Relaxed structures from a DFT study of Mo on Ti's site in TiO2 (I41/amd)

They can include metastable forms and reference structures, such as a clean host or a free molecule. Learned potentials proposed many of the starting structures, and made any amorphous part.

A periodic cell (MoO48Ti23, charge +2), relaxed in r2SCAN:
72
Lattice="0 0 9.58 -7.5551 7.5551 0 -9.4438 -1.8888 4.79" pbc="T T T"
Ti -3.835 2.844 1.178
Ti -7.546 6.556 1.217
O -5.668 2.842 1.595
O -9.437 6.636 1.604
O -7.552 2.802 3.178
O -3.765 2.827 3.168
O -11.322 6.599 3.185
O -7.552 6.583 3.186
Ti -9.458 2.884 3.529
Ti -5.654 -0.951 3.596
Ti -5.68 2.828 3.608
Ti -9.442 6.619 3.578
O -9.44 0.945 4.032
O -5.64 0.941 3.998
O -1.858 0.942 4.003
O -13.215 4.719 3.998
O -9.437 4.708 4.017
O -5.659 4.711 4
O -9.447 -0.897 5.595
O -5.681 -0.94 5.584
O -13.214 2.832 5.583
O -9.444 2.79 5.601
O -5.693 2.825 5.58
O -9.453 6.615 5.588
Mo -9.443 0.95 5.985
Ti -5.608 0.935 5.97
Ti -1.88 0.956 5.989
Ti -13.222 4.722 5.987
Ti -5.675 4.714 5.987
Ti -9.455 4.784 6.006
O -11.287 0.95 6.383
O -7.603 0.94 6.374
O -3.778 0.949 6.386
O -15.113 4.743 6.391
O -11.332 4.713 6.391
O -7.565 4.711 6.396
O -9.438 0.939 7.942
O -5.677 0.943 7.957
O -1.886 0.956 7.972
O -13.219 4.713 7.975
O -9.443 4.736 7.977
O -5.672 4.721 7.977
Ti -11.387 0.948 8.439
Ti -7.505 0.93 8.447
Ti -3.769 0.946 8.396
Ti -15.103 4.707 8.38
Ti -11.337 4.731 8.381
Ti -7.557 4.708 8.371
O -7.56 -0.949 8.791
O -11.312 2.831 8.792
O -7.568 2.831 8.793
O -3.789 2.832 8.789
O -11.332 6.617 8.788
O -7.551 6.62 8.806
O -11.345 0.948 10.375
O -7.558 0.942 10.374
O -3.767 0.955 10.371
O -15.118 4.717 10.374
O -11.338 4.73 10.372
O -7.557 4.723 10.38
Ti -7.524 -0.978 10.78
Ti -7.561 2.826 10.778
Ti -11.365 2.863 10.773
Ti -11.325 6.619 10.776
O -9.441 -0.946 11.183
O -5.661 -0.935 11.183
O -13.23 2.838 11.182
O -9.45 2.853 11.181
O -7.551 -0.937 12.766
O -11.331 2.812 12.766
Ti -9.436 -1.001 13.115
Ti -13.233 2.838 13.174

A periodic cell (MoO48Ti23), relaxed in r2SCAN:
72
Lattice="0 0 9.58 -7.5551 7.5551 0 -9.4438 -1.8888 4.79" pbc="T T T"
Ti -3.788 2.849 1.194
Ti -7.551 6.607 1.203
O -5.675 2.838 1.605
O -9.453 6.618 1.606
O -7.563 2.823 3.185
O -3.787 2.834 3.201
O -11.34 6.63 3.19
O -7.556 6.624 3.182
Ti -9.444 2.883 3.547
Ti -5.652 -0.951 3.6
Ti -5.67 2.825 3.603
Ti -9.435 6.619 3.582
O -9.441 0.949 4.045
O -5.672 0.946 4.004
O -1.887 0.95 4
O -13.22 4.719 3.992
O -9.453 4.728 3.983
O -5.679 4.727 3.994
O -9.435 -0.958 5.579
O -5.659 -0.95 5.58
O -13.221 2.833 5.582
O -9.433 2.842 5.58
O -5.668 2.841 5.579
O -9.446 6.614 5.579
Ti -5.665 0.943 5.983
Ti -1.903 0.94 5.993
Mo -9.453 0.958 5.987
Ti -13.224 4.727 5.989
Ti -9.459 4.739 5.989
Ti -5.681 4.72 5.987
O -11.345 0.936 6.397
O -7.539 0.93 6.397
O -3.769 0.946 6.401
O -15.105 4.721 6.397
O -11.331 4.715 6.396
O -7.545 4.724 6.393
O -9.448 0.932 7.931
O -5.657 0.948 7.991
O -1.881 0.959 7.981
O -13.217 4.72 7.985
O -9.439 4.714 7.969
O -5.664 4.705 7.981
Ti -11.379 0.944 8.421
Ti -7.5 0.923 8.413
Ti -3.76 0.936 8.396
Ti -15.102 4.706 8.375
Ti -11.333 4.723 8.379
Ti -7.555 4.695 8.369
O -7.55 -0.942 8.785
O -11.325 2.835 8.787
O -7.559 2.828 8.782
O -3.77 2.831 8.798
O -11.317 6.61 8.782
O -7.549 6.604 8.773
O -11.338 0.947 10.37
O -7.563 0.942 10.365
O -3.788 0.935 10.371
O -15.109 4.726 10.37
O -11.34 4.722 10.371
O -7.562 4.716 10.363
Ti -7.539 -0.959 10.782
Ti -7.542 2.842 10.775
Ti -11.354 2.854 10.779
Ti -11.327 6.623 10.782
O -9.442 -0.952 11.188
O -5.672 -0.946 11.185
O -13.22 2.838 11.184
O -9.448 2.849 11.185
O -7.557 -0.932 12.769
O -11.337 2.818 12.768
Ti -9.431 -1.009 13.14
Ti -13.227 2.831 13.178

A periodic cell (MoO48Ti23, charge +1, atomic moments summing to 0.9 μB), relaxed in r2SCAN with forces of up to 0.14 eV/Å left:
72
Lattice="0 0 9.58 -7.5551 7.5551 0 -9.4438 -1.8888 4.79" pbc="T T T"
Ti -3.805 2.843 1.19
Ti -7.547 6.589 1.202
O -5.671 2.841 1.603
O -9.445 6.62 1.606
O -7.559 2.811 3.183
O -3.782 2.83 3.19
O -11.331 6.614 3.186
O -7.554 6.601 3.181
Ti -9.454 2.889 3.547
Ti -5.656 -0.95 3.596
Ti -5.684 2.829 3.605
Ti -9.441 6.629 3.58
O -9.44 0.95 4.042
O -5.655 0.944 4.004
O -1.868 0.949 4.002
O -13.215 4.72 3.996
O -9.443 4.726 3.994
O -5.669 4.72 3.998
O -9.438 -0.951 5.578
O -5.663 -0.949 5.58
O -13.225 2.832 5.582
O -9.44 2.839 5.579
O -5.676 2.833 5.579
O -9.453 6.614 5.582
Ti -5.644 0.936 5.982
Ti -1.889 0.947 5.993
Mo -9.45 0.956 5.987
Ti -13.221 4.722 5.987
Ti -5.674 4.716 5.988
Ti -9.452 4.754 5.994
O -11.339 0.94 6.398
O -7.548 0.933 6.397
O -3.774 0.95 6.397
O -15.106 4.723 6.396
O -11.331 4.722 6.395
O -7.554 4.729 6.394
O -9.448 0.937 7.933
O -5.663 0.941 7.982
O -1.884 0.953 7.979
O -13.219 4.715 7.978
O -9.443 4.724 7.971
O -5.668 4.708 7.978
Ti -7.503 0.927 8.417
Ti -3.759 0.944 8.396
Ti -11.388 0.953 8.425
Ti -15.105 4.71 8.379
Ti -11.335 4.729 8.381
Ti -7.557 4.699 8.37
O -7.557 -0.947 8.788
O -11.317 2.834 8.79
O -7.564 2.828 8.786
O -3.777 2.832 8.795
O -11.321 6.611 8.786
O -7.548 6.608 8.782
O -11.345 0.946 10.371
O -7.559 0.942 10.366
O -3.786 0.942 10.371
O -15.113 4.72 10.372
O -11.341 4.724 10.372
O -7.561 4.72 10.368
Ti -7.534 -0.967 10.779
Ti -7.552 2.832 10.773
Ti -11.354 2.856 10.777
Ti -11.327 6.619 10.778
O -9.442 -0.947 11.189
O -5.666 -0.942 11.183
O -13.224 2.839 11.183
O -9.446 2.852 11.185
O -7.552 -0.938 12.767
O -11.335 2.815 12.765
Ti -9.432 -1 13.14
Ti -13.23 2.834 13.175

A periodic cell (MoO96Ti47, charge +2), relaxed in r2SCAN:
144
Lattice="0 -7.5551 9.58 0 7.5551 9.58 -11.3326 -7.5551 0" pbc="T T T"
O -3.769 -2.831 0.794
Ti -7.491 -4.723 1.182
O -5.663 -4.721 1.595
O -1.883 -0.925 1.601
O -11.331 -8.514 3.184
O -7.565 -4.722 3.171
O -3.78 -4.723 3.18
O -3.775 -0.943 3.183
Ti -9.438 -8.502 3.592
Ti -5.649 -4.723 3.605
Ti -1.893 -0.949 3.591
Ti -9.392 -4.724 3.67
O -9.461 -6.609 4.005
O -5.669 -6.61 3.997
O -5.668 -2.836 3.997
O -1.894 -2.837 3.995
O -1.869 0.942 4.005
O -9.438 -8.5 5.581
O -9.431 -4.722 5.597
O -5.672 -4.723 5.576
O -1.89 -4.726 5.576
O -5.667 -0.945 5.576
O -1.898 -0.949 5.581
O -1.903 2.832 5.598
Ti -9.42 -10.39 5.978
Ti -9.438 -6.632 6.002
Ti -5.673 -6.616 5.986
Ti -9.437 -2.81 5.997
Ti -5.673 -2.829 5.986
Ti -1.915 -2.841 5.974
Ti -5.66 0.939 5.986
Ti -1.896 0.922 5.998
O -7.556 -6.615 6.399
O -3.782 -6.611 6.393
O -7.556 -2.831 6.399
O -3.783 -2.835 6.394
O -0.002 -2.82 6.377
O -3.778 0.941 6.399
O -0.001 0.944 6.401
O 0.001 4.721 6.401
O -9.444 -10.409 7.968
O -9.447 -6.621 7.98
O -5.669 -6.613 7.977
O -1.889 -6.592 7.968
O -1.888 -2.854 7.97
O -9.447 -2.825 7.979
O -5.669 -2.833 7.978
O -5.664 0.942 7.977
O -1.886 0.934 7.98
O -1.885 4.73 7.981
Ti -0.004 -2.786 8.302
Ti -7.549 -10.389 8.38
Ti -7.55 -6.616 8.389
Ti -3.785 -6.611 8.38
Ti -7.552 -2.834 8.389
Ti -3.788 -2.83 8.38
Ti -7.547 0.94 8.38
Ti -3.782 0.944 8.388
Ti -0.001 0.954 8.369
Ti 0 4.711 8.37
O -7.554 -8.507 8.79
O -3.777 -8.493 8.79
O -7.561 -4.724 8.79
O -3.792 -4.721 8.791
O 0 -4.721 8.817
O 0 -0.957 8.803
O -7.555 -0.941 8.791
O -3.777 -0.948 8.791
O -3.77 2.835 8.79
O 0.001 2.833 8.795
O 0.001 6.622 8.802
O -7.573 -10.396 10.373
O -7.564 -6.614 10.374
O -3.762 -6.605 10.374
O -0.001 -6.56 10.38
O -0.002 -2.885 10.383
O -7.564 -2.835 10.374
O -3.762 -2.839 10.374
O -7.571 0.949 10.373
O -3.77 0.945 10.374
O -0.001 0.944 10.378
O 0 4.722 10.378
Mo -11.33 -12.276 10.779
Ti -7.553 -8.503 10.776
Ti -3.78 -8.497 10.776
Ti -7.574 -4.726 10.768
Ti -3.841 -4.722 10.762
Ti -11.331 -0.997 10.793
Ti -7.551 -0.947 10.776
Ti -3.781 -0.943 10.776
Ti -0.001 -0.891 10.793
Ti -3.758 2.836 10.769
Ti 0 2.833 10.788
O -9.495 -12.279 11.173
O -9.45 -8.519 11.18
O -5.666 -8.5 11.178
O -9.448 -4.722 11.182
O -5.669 -4.723 11.176
O -1.838 -4.724 11.177
O -1.883 -0.964 11.181
O -9.449 -0.925 11.181
O -5.666 -0.945 11.178
O -1.884 2.832 11.182
O 0.001 -4.722 12.739
O -7.557 -8.502 12.763
O -7.553 -4.722 12.76
O -3.768 -4.722 12.752
O -7.557 -0.945 12.762
O -3.775 -0.947 12.762
O -0.001 -0.931 12.764
O 0 2.833 12.763
Ti -9.439 -8.495 13.171
Ti -5.666 -8.5 13.169
Ti -9.442 -4.721 13.172
Ti -5.685 -4.722 13.185
Ti -1.943 -4.722 13.249
Ti -5.666 -0.945 13.169
Ti -1.894 -0.944 13.173
Ti -1.89 2.83 13.172
O -9.461 -10.388 13.585
O -9.437 -6.608 13.575
O -5.663 -6.61 13.577
O -9.437 -2.833 13.574
O -5.663 -2.835 13.577
O -1.869 -2.836 13.585
O -1.894 0.943 13.574
O -9.438 -8.495 15.161
O -9.445 -4.719 15.156
O -5.663 -4.722 15.156
O -5.667 -0.945 15.155
O -1.896 -0.945 15.161
Ti -9.42 -6.603 15.555
Ti -5.66 -2.829 15.566
Ti -1.894 -2.815 15.582
Ti -1.912 0.944 15.557
O -7.551 -6.61 15.973
O -7.55 -2.833 15.972
O -3.777 -2.83 15.979
O 0 0.932 15.958
O -9.444 -6.59 17.549
O -5.664 -2.832 17.556
Ti 0.001 0.896 17.885
Ti -3.783 -2.828 17.968
O -7.539 -4.724 18.37

A periodic cell (MoO96Ti47), relaxed in r2SCAN:
144
Lattice="0 -7.5551 9.58 0 7.5551 9.58 -11.3326 -7.5551 0" pbc="T T T"
O -3.775 -2.83 0.788
Ti -7.534 -4.723 1.188
O -5.661 -4.719 1.609
O -1.894 -0.941 1.606
O -7.546 -4.72 3.194
O -3.771 -4.719 3.186
O -3.778 -0.936 3.19
O -0.001 -0.945 3.184
Ti -9.44 -8.5 3.586
Ti -9.379 -4.724 3.63
Ti -5.641 -4.72 3.598
Ti -1.893 -0.948 3.585
O -9.457 -6.606 3.995
O -5.661 -6.607 4
O -5.661 -2.832 3.999
O -1.893 -2.833 3.997
O -1.88 0.946 3.995
O -9.442 -8.495 5.582
O -9.433 -4.719 5.583
O -5.661 -4.72 5.583
O -1.882 -4.721 5.581
O -5.667 -0.942 5.582
O -1.892 -0.944 5.581
O -1.902 2.834 5.583
Ti -9.431 -10.385 5.981
Ti -9.443 -6.617 5.995
Ti -5.669 -6.61 5.987
Ti -9.442 -2.819 5.989
Ti -5.671 -2.828 5.986
Ti -1.905 -2.836 5.982
Ti -1.895 0.932 5.992
O -7.555 -6.61 6.392
O -3.777 -6.608 6.394
O -7.555 -2.831 6.39
O -3.777 -2.83 6.393
O 0 -2.819 6.39
O -3.781 0.947 6.391
O -0.003 0.951 6.391
O 0 4.719 6.39
O -9.445 -10.396 7.976
O -9.445 -6.606 7.972
O -5.667 -6.61 7.976
O -1.887 -6.593 7.977
O -9.445 -2.834 7.971
O -5.667 -2.829 7.975
O -1.888 -2.843 7.976
O -5.667 0.944 7.976
O -1.889 0.949 7.972
O -1.888 4.722 7.972
Ti -11.33 -10.331 8.34
Ti -7.547 -10.386 8.387
Ti -7.553 -6.612 8.386
Ti -3.782 -6.607 8.388
Ti -11.331 -2.845 8.376
Ti -7.555 -2.833 8.385
Ti -3.784 -2.826 8.386
Ti -7.548 0.941 8.387
Ti -3.778 0.949 8.386
Ti 0 0.959 8.376
O -7.562 -8.499 8.784
O -3.771 -8.494 8.784
O -7.559 -4.722 8.784
O -3.783 -4.717 8.791
O 0.001 -4.717 8.837
O -7.565 -0.945 8.784
O -3.773 -0.94 8.785
O -0.002 -0.937 8.782
O -3.777 2.838 8.784
O -0.003 2.836 8.785
O -0.002 6.608 8.781
O -11.331 -14.167 10.372
O -11.33 -10.382 10.373
O -7.556 -10.386 10.369
O -7.557 -6.61 10.368
O -3.778 -6.609 10.37
O -7.558 -2.836 10.367
O -3.778 -2.827 10.369
O -7.554 0.942 10.369
O -3.776 0.95 10.368
O -0.001 0.951 10.367
O 0 4.722 10.366
Ti -7.557 -8.501 10.777
Ti -3.781 -8.494 10.776
Ti -7.562 -4.723 10.768
Ti -3.805 -4.716 10.769
Mo -0.005 -4.716 10.778
Ti -7.555 -0.946 10.776
Ti -3.781 -0.94 10.776
Ti -0.004 -0.919 10.784
Ti -3.775 2.838 10.768
Ti -0.002 2.838 10.778
Ti -0.002 6.595 10.786
O -9.438 -12.277 11.186
O -9.441 -8.497 11.186
O -5.668 -8.498 11.187
O -9.446 -4.72 11.184
O -5.673 -4.72 11.188
O -1.895 -4.72 11.185
O -9.441 -0.942 11.187
O -5.667 -0.943 11.187
O -1.894 -0.943 11.186
O -1.888 2.836 11.185
O -0.002 -4.721 12.718
O -7.557 -8.504 12.77
O -7.563 -4.72 12.766
O -3.787 -4.719 12.773
O -7.556 -0.936 12.77
O -3.778 -0.948 12.77
O -0.002 -0.937 12.764
O -0.001 2.836 12.765
Ti -9.441 -8.494 13.165
Ti -5.667 -8.497 13.168
Ti -9.447 -4.719 13.168
Ti -5.689 -4.718 13.178
Ti -1.95 -4.722 13.214
Ti -5.666 -0.941 13.168
Ti -1.892 -0.941 13.167
Ti -1.885 2.833 13.168
O -9.458 -10.386 13.575
O -9.443 -6.606 13.578
O -5.676 -6.608 13.579
O -9.443 -2.83 13.577
O -5.675 -2.831 13.58
O -1.878 -2.833 13.576
O -1.893 0.946 13.579
O -9.442 -8.496 15.161
O -9.448 -4.717 15.161
O -5.671 -4.719 15.163
O -5.665 -0.941 15.162
O -1.891 -0.943 15.162
Ti -9.433 -6.604 15.56
Ti -5.667 -6.61 15.565
Ti -5.665 -2.827 15.566
Ti -1.892 -2.82 15.574
Ti -1.902 0.947 15.564
O -7.557 -6.61 15.973
O -7.556 -2.83 15.973
O -3.779 -2.83 15.971
O 0 0.936 15.97
O -9.446 -6.595 17.557
O -5.666 -2.827 17.556
Ti -11.329 -6.667 17.925
Ti -3.777 -2.827 17.966
O -7.553 -4.721 18.37

A periodic cell (MoO96Ti47, charge +1, atomic moments summing to 0.9 μB), relaxed in r2SCAN:
144
Lattice="0 -7.5551 9.58 0 7.5551 9.58 -11.3326 -7.5551 0" pbc="T T T"
O -3.777 -2.832 0.789
Ti -7.522 -4.724 1.188
O -5.661 -4.721 1.606
O -1.891 -0.945 1.605
O -7.545 -4.722 3.191
O -3.771 -4.722 3.184
O 0.001 -0.952 3.183
O -3.777 -0.939 3.187
Ti -9.439 -8.501 3.59
Ti -9.379 -4.724 3.632
Ti -5.64 -4.723 3.602
Ti -1.893 -0.95 3.589
O -9.459 -6.608 3.997
O -5.66 -6.61 4
O -5.659 -2.834 4
O -1.89 -2.836 3.999
O -1.873 0.943 3.998
O -9.441 -8.497 5.581
O -9.431 -4.721 5.584
O -5.663 -4.723 5.582
O -1.886 -4.725 5.58
O -5.668 -0.944 5.58
O -1.895 -0.947 5.581
O -1.905 2.832 5.585
Ti -9.43 -10.387 5.983
Ti -9.441 -6.62 5.993
Ti -5.668 -6.614 5.988
Ti -9.44 -2.82 5.989
Ti -5.67 -2.83 5.987
Ti -1.905 -2.839 5.981
Ti -5.665 0.941 5.987
Ti -1.895 0.93 5.99
O -7.555 -6.612 6.393
O -3.778 -6.612 6.395
O -7.555 -2.833 6.393
O -3.779 -2.832 6.395
O -0.002 -2.82 6.389
O -3.78 0.943 6.394
O -0.002 0.95 6.393
O 0.001 4.716 6.393
O -9.445 -10.405 7.975
O -9.446 -6.61 7.973
O -5.668 -6.613 7.976
O -1.887 -6.592 7.976
O -1.888 -2.851 7.975
O -9.446 -2.833 7.973
O -5.668 -2.831 7.976
O -5.666 0.943 7.977
O -1.888 0.944 7.973
O -1.887 4.722 7.973
Ti -0.002 -2.775 8.337
Ti -7.55 -10.388 8.384
Ti -7.553 -6.615 8.385
Ti -3.782 -6.611 8.384
Ti -7.554 -2.835 8.384
Ti -3.785 -2.828 8.383
Ti -7.549 0.939 8.384
Ti -3.78 0.946 8.385
Ti -0.001 0.959 8.37
Ti 0 4.708 8.371
O -7.56 -8.503 8.787
O -3.771 -8.496 8.787
O -7.559 -4.724 8.787
O -3.787 -4.72 8.792
O 0 -4.719 8.837
O -7.561 -0.945 8.787
O -3.773 -0.944 8.787
O -0.001 -0.939 8.785
O -3.774 2.835 8.787
O -0.001 2.833 8.788
O 0 6.606 8.784
O -7.555 -10.389 10.37
O -7.556 -6.612 10.369
O -3.781 -6.611 10.371
O 0.001 -6.614 10.369
O -7.556 -2.837 10.369
O -3.779 -2.831 10.37
O 0.001 -2.829 10.37
O -7.552 0.941 10.37
O -3.777 0.948 10.37
O -0.001 0.948 10.369
O 0 4.72 10.368
Ti -7.554 -8.502 10.777
Ti -3.78 -8.497 10.777
Ti -7.565 -4.726 10.769
Ti -3.814 -4.72 10.767
Mo -0.003 -4.716 10.781
Ti -7.553 -0.947 10.776
Ti -3.78 -0.942 10.777
Ti -0.001 -0.912 10.789
Ti -3.77 2.837 10.769
Ti -0.001 2.836 10.782
Ti 0 6.585 10.789
O -9.438 -12.28 11.189
O -9.443 -8.497 11.185
O -5.667 -8.5 11.185
O -9.447 -4.721 11.184
O -5.673 -4.722 11.185
O -1.895 -4.725 11.188
O -9.442 -0.946 11.185
O -5.666 -0.945 11.184
O -1.891 -0.943 11.185
O -1.887 2.833 11.184
O -0.001 -4.722 12.72
O -7.556 -8.505 12.768
O -7.561 -4.722 12.763
O -3.787 -4.722 12.77
O -7.555 -0.939 12.767
O -3.776 -0.949 12.767
O 0 -0.935 12.763
O 0 2.834 12.763
Ti -9.44 -8.495 13.17
Ti -5.667 -8.5 13.171
Ti -9.447 -4.72 13.172
Ti -5.693 -4.721 13.183
Ti -1.954 -4.723 13.216
Ti -5.666 -0.944 13.171
Ti -1.893 -0.943 13.171
Ti -1.885 2.831 13.172
O -9.459 -10.387 13.577
O -9.442 -6.607 13.579
O -5.673 -6.61 13.58
O -9.441 -2.832 13.578
O -5.672 -2.834 13.58
O -1.872 -2.836 13.578
O -1.889 0.944 13.579
O -9.441 -8.497 15.161
O -9.448 -4.719 15.16
O -5.672 -4.721 15.161
O -5.667 -0.944 15.16
O -1.893 -0.946 15.162
Ti -9.432 -6.605 15.561
Ti -5.664 -2.83 15.567
Ti -1.892 -2.823 15.574
Ti -1.901 0.943 15.564
O -7.556 -6.612 15.975
O -7.555 -2.831 15.974
O -3.779 -2.831 15.974
O 0.001 0.933 15.971
O -9.446 -6.592 17.556
O -5.665 -2.831 17.557
Ti -11.33 -6.668 17.924
Ti -3.78 -2.829 17.965
O -7.546 -4.724 18.372

A periodic cell (MoO48Ti23, charge +2), relaxed in HSE06:
72
Lattice="0 0 9.58 -7.5551 7.5551 0 -9.4438 -1.8888 4.79" pbc="T T T"
Ti -3.842 2.843 1.177
Ti -7.544 6.545 1.218
O -5.665 2.843 1.605
O -9.435 6.632 1.616
O -7.549 2.81 3.168
O -3.758 2.826 3.156
O -11.324 6.596 3.173
O -7.553 6.579 3.173
Ti -9.459 2.885 3.528
Ti -5.657 -0.951 3.595
Ti -5.681 2.831 3.61
Ti -9.445 6.622 3.576
O -9.438 0.945 4.041
O -5.635 0.942 4.01
O -1.864 0.94 4.016
O -13.214 4.721 4.012
O -9.437 4.702 4.03
O -5.654 4.713 4.012
O -9.449 -0.885 5.587
O -5.679 -0.94 5.572
O -13.22 2.83 5.572
O -9.448 2.774 5.592
O -5.688 2.824 5.569
O -9.454 6.611 5.578
Mo -9.442 0.947 5.987
Ti -5.598 0.933 5.968
Ti -1.879 0.954 5.989
Ti -13.22 4.721 5.987
Ti -5.673 4.713 5.988
Ti -9.454 4.791 6.008
O -7.616 0.944 6.384
O -3.779 0.948 6.396
O -11.273 0.95 6.389
O -15.114 4.738 6.403
O -11.329 4.719 6.403
O -7.564 4.714 6.407
O -9.441 0.937 7.934
O -5.684 0.94 7.945
O -1.891 0.95 7.959
O -13.22 4.714 7.962
O -9.444 4.74 7.965
O -5.672 4.723 7.964
Ti -7.506 0.931 8.447
Ti -3.768 0.946 8.398
Ti -11.387 0.952 8.441
Ti -15.103 4.71 8.38
Ti -11.34 4.733 8.381
Ti -7.557 4.709 8.368
O -7.553 -0.947 8.804
O -11.319 2.832 8.805
O -7.563 2.836 8.806
O -3.794 2.833 8.8
O -11.334 6.617 8.801
O -7.55 6.628 8.818
O -11.351 0.945 10.359
O -7.553 0.944 10.359
O -3.772 0.954 10.358
O -15.117 4.717 10.362
O -11.34 4.728 10.361
O -7.557 4.724 10.37
Ti -7.52 -0.981 10.779
Ti -7.559 2.826 10.778
Ti -11.365 2.865 10.775
Ti -11.325 6.617 10.777
O -9.443 -0.95 11.197
O -5.662 -0.937 11.194
O -13.227 2.839 11.194
O -9.446 2.855 11.197
O -7.553 -0.946 12.752
O -11.332 2.82 12.752
Ti -9.436 -0.998 13.113
Ti -13.234 2.841 13.174

A periodic cell (MoO48Ti23, charge +1, net moment 1 μB), relaxed in HSE06 with forces of up to 0.16 eV/Å left:
72
Lattice="0 0 9.58 -7.5551 7.5551 0 -9.4438 -1.8888 4.79" pbc="T T T"
Ti -3.812 2.844 1.189
Ti -7.548 6.59 1.203
O -5.674 2.84 1.617
O -9.447 6.618 1.614
O -7.556 2.813 3.173
O -3.783 2.829 3.18
O -11.328 6.614 3.172
O -7.552 6.602 3.167
Ti -5.653 -0.952 3.597
Ti -5.684 2.827 3.609
Ti -9.449 2.896 3.553
Ti -9.438 6.629 3.576
O -5.658 0.941 4.018
O -1.869 0.946 4.01
O -13.215 4.716 4.008
O -9.442 4.728 4.004
O -5.669 4.716 4.011
O -9.44 0.946 4.057
O -9.44 -0.955 5.561
O -5.663 -0.945 5.57
O -13.229 2.835 5.568
O -5.675 2.835 5.571
O -9.444 2.851 5.566
O -9.452 6.618 5.568
Ti -5.644 0.937 5.983
Ti -1.891 0.949 5.99
Mo -9.454 0.961 5.987
Ti -13.224 4.724 5.987
Ti -5.675 4.72 5.987
Ti -9.455 4.762 5.995
O -11.352 0.943 6.411
O -7.544 0.936 6.414
O -3.777 0.95 6.407
O -15.11 4.72 6.407
O -11.335 4.727 6.406
O -7.557 4.731 6.408
O -9.443 0.939 7.917
O -5.655 0.938 7.972
O -1.88 0.949 7.965
O -13.216 4.715 7.966
O -9.44 4.719 7.958
O -5.664 4.706 7.964
Ti -11.395 0.949 8.419
Ti -7.488 0.925 8.416
Ti -3.755 0.94 8.394
Ti -15.103 4.707 8.379
Ti -11.333 4.728 8.381
Ti -7.553 4.696 8.373
O -7.554 -0.949 8.8
O -11.319 2.828 8.8
O -7.56 2.825 8.8
O -3.773 2.829 8.807
O -11.317 6.609 8.798
O -7.546 6.601 8.793
O -11.347 0.949 10.355
O -7.558 0.945 10.355
O -3.788 0.945 10.359
O -15.114 4.725 10.361
O -11.343 4.725 10.36
O -7.561 4.722 10.359
Ti -7.538 -0.964 10.779
Ti -7.554 2.835 10.775
Ti -11.357 2.859 10.777
Ti -11.331 6.619 10.777
O -9.446 -0.946 11.202
O -5.671 -0.943 11.196
O -13.226 2.842 11.195
O -9.45 2.851 11.201
O -7.55 -0.943 12.756
O -11.328 2.819 12.754
Ti -9.429 -1.012 13.142
Ti -13.228 2.833 13.173

A periodic cell (MoO48Ti23), relaxed in HSE06 with forces of up to 0.16 eV/Å left:
72
Lattice="0 0 9.58 -7.5551 7.5551 0 -9.4438 -1.8888 4.79" pbc="T T T"
Ti -3.783 2.846 1.201
Ti -7.549 6.611 1.192
O -5.678 2.836 1.623
O -9.454 6.611 1.615
O -7.564 2.827 3.177
O -3.802 2.833 3.205
O -11.34 6.625 3.176
O -7.556 6.623 3.166
Ti -5.654 -0.95 3.597
Ti -5.682 2.826 3.607
Ti -9.448 2.893 3.56
Ti -9.436 6.628 3.578
O -5.677 0.946 4.019
O -1.887 0.953 4.007
O -13.218 4.722 4.006
O -9.448 4.745 3.978
O -5.678 4.728 4.009
O -9.436 0.95 4.059
O -9.448 2.892 5.547
O -9.438 -1.003 5.55
O -5.66 -0.954 5.566
O -13.231 2.838 5.569
O -5.666 2.844 5.57
O -9.449 6.621 5.56
Ti -5.668 0.941 5.991
Ti -1.899 0.94 5.993
Mo -9.451 0.955 5.987
Ti -13.223 4.725 5.988
Ti -9.456 4.732 5.981
Ti -5.677 4.721 5.989
O -11.391 0.948 6.429
O -7.496 0.94 6.426
O -3.765 0.95 6.416
O -15.101 4.715 6.41
O -11.337 4.731 6.409
O -7.542 4.734 6.402
O -9.449 0.933 7.919
O -5.646 0.939 7.993
O -1.879 0.946 7.972
O -13.22 4.719 7.972
O -9.443 4.705 7.953
O -5.663 4.7 7.966
Ti -11.391 0.949 8.412
Ti -7.49 0.923 8.404
Ti -3.753 0.937 8.397
Ti -15.105 4.708 8.377
Ti -11.333 4.723 8.379
Ti -7.555 4.69 8.367
O -7.547 -0.945 8.796
O -11.327 2.836 8.798
O -7.552 2.824 8.792
O -3.761 2.832 8.813
O -11.311 6.608 8.798
O -7.546 6.592 8.77
O -7.561 4.71 10.346
O -11.341 0.946 10.358
O -7.559 0.94 10.355
O -3.791 0.93 10.362
O -15.11 4.726 10.358
O -11.342 4.719 10.358
Ti -7.542 -0.957 10.781
Ti -7.544 2.841 10.775
Ti -11.349 2.851 10.78
Ti -11.329 6.62 10.781
O -9.441 -0.948 11.199
O -5.671 -0.947 11.196
O -13.218 2.842 11.197
O -9.446 2.844 11.198
O -7.554 -0.945 12.758
O -11.338 2.825 12.756
Ti -9.429 -1.016 13.15
Ti -13.226 2.831 13.177
